Simulation summary

Within vdW-DF-C09, Pd2Au3AgIn3 (space group P-62m) is found to have a DOS within ~0.4 eV of E_F of 0.356 states/eV per atom.
Ti at the Zr position (Ti_Zr) (15-fold site) in orthorhombic MgZr3N (space group No. 63) (1 of 18 replaced) was studied in PBEsol, where its substitution energy equals 0.38 eV.
Neutral antisite Zr on the Hf sublattice (Zr_Hf) in monoclinic ordered CaHf0.5Zr0.5Sb2 (space group No. 10) (32-atom host supercell, chemical potentials taken from the elemental phases) was studied in PET-OMat-S (machine-learned potential), where its formation enthalpy equals -0.31 eV.
Pd at the Cu position (Pd_Cu) (next to 6 Hf and 3 Zn) in trigonal HfCuZn (space group No. 157) (1 of 9 replaced) was studied in r2SCAN, where its DOS within ~0.4 eV of E_F equals 0.552 states/eV per atom.
Within r2SCAN+rVV10, a rhombohedral BaVF6(11-20) slab (space group No. 166) (11.1 Å thin film) is found to have a CBM depth below vacuum of 5.85 eV.
Within r2SCAN+SOC, Sc3AuAl2 (space group P4/mmm) is found to have an atomic volume of 19.3 Å³ per atom.
Within HSE06, a tetragonal B5N4P(100) slab (space group No. 82) (12.1 Å thin film) is found to have a calculated E_g (direct) of 1.595 eV.
hexagonal ordered Hf0.5Zr0.5B2 (space group No. 191) was studied in MACE-MPA-0 (machine-learned potential) (remark: without LO-TO splitting), where its top zone-centre optical mode equals 729 cm-1.
a trigonal Ni2AuSn2(11-20) slab (space group No. 156) (4.3 Å thin film) was studied in HSE06, where its electron work function equals 4.60 eV.
Within AM05, a hexagonal YRh2Sn(10-10) slab (space group No. 194) (11.5 Å thin film) is found to have a DOS within ~0.2 eV of E_F of 0.716 states/eV per atom.
tetragonal potassium manganese chloride (space group No. 127) was studied in WC (remark: not the ground state; doubtful: it includes the strain energy of another functional's geometry), where its formation enthalpy equals -1.42 eV/atom. In the lab, KMnCl3 (phase not stated) shows a formation enthalpy of -223.4 kcal/mol (298 K, solution calorimetry).
P at the Bi position (P_Bi) in tetragonal MgBi2O6 (space group No. 136) (1 of 8 replaced) was studied in HSE06 (remark: doubtful), where its calculated widest band gap in the vicinity of the Fermi level equals 0.848 eV. Experimentally, undoped MgBi2O6 (P42/mnm) has a band gap of 1.8 eV (powder, optical band gap).